CsKRb2Ag4Te4 (space group I4mm) was studied in HSE06 hybrid DFT, where its calculated VBM–CBM gap equals 1.64 eV.
Within HSE06 hybrid DFT, NaTlBa2Br6 (space group R3, rhombohedral) is found to have a calculated VBM–CBM gap of 5.01 eV.
K2NiF4-type Ca2SiO4 was studied in rev-vdW-DF2, where its calculated VBM–CBM gap equals 4.43 eV.
Within r²SCAN+rVV10, Y2Pt2Cu (space group Immm, orthorhombic) is found to have a calculated VBM–CBM gap of 0.00 eV.
Within B1WC, beta-Ca3N2 is found to have a calculated VBM–CBM gap of 1.78 eV. When Ca3N2 (α, anti-bixbyite, Ia-3) is measured, the band gap is 1.55 eV.
Ga4B2As5Sb (space group P3m1, trigonal) was studied in PBE0, where its calculated VBM–CBM gap equals 1.13 eV.
LiCaRuGa3 (space group R3m, rhombohedral) was studied in DFT-LDA, where its calculated VBM–CBM gap equals 0.00 eV.
Within HSE06 hybrid DFT, Be2Zn3CdS4Te2 (space group P1, triclinic) is found to have a calculated VBM–CBM gap of 2.37 eV.
TiMo5 (space group Cmmm, orthorhombic) was studied in WC, where its calculated VBM–CBM gap equals 0.00 eV.
Zr2TiSe3H3I3 (space group Cm) was studied in rVV10, where its calculated VBM–CBM gap equals 1.02 eV.
InTe (space group R3m, rhombohedral) was studied in r²SCAN+D4, where its calculated VBM–CBM gap equals 0.78 eV. Experimentally, InTe (I4/mcm) has a band gap of 0.22 eV (polycrystal, optical absorption).
Tl2SBr2Cl4 (space group I4/mmm, tetragonal) was studied in LAK, where its calculated VBM–CBM gap equals 1.75 eV.
Within DD-RSH-CAM, Sr3Ga3Ge2SbO14 (space group P321) (+1.5% biaxial strain in the (0001) plane) is found to have a calculated VBM–CBM gap of 7.03 eV.
Within r2SCAN meta-GGA, Nb2GaP (space group R-3m) (on the lattice of Zr2GaP) is found to have a calculated VBM–CBM gap of 0.00 eV.
CuSiAsSe (space group R3m) was studied in HLE17, where its calculated VBM–CBM gap equals 0.00 eV.
Within ωB97X, GeSi2 (space group P-3m1) (at 0.5 GPa) is found to have a calculated VBM–CBM gap of 5.29 eV.